DFT results

HSEsol predicts that iseite (Mo<sub>3</sub>Mn<sub>2</sub>O<sub>8</sub>) has a formation energy of -2.07 eV per atom.
r2SCAN meta-GGA predicts that orthoferrite SmFeO<sub>3</sub> has a formation energy of -2.79 eV per atom. In the lab, it shows a formation enthalpy of -1355 kJ/mol, or -2.809 eV/atom (298.15 K, solid-state electrochemical cells and DSC).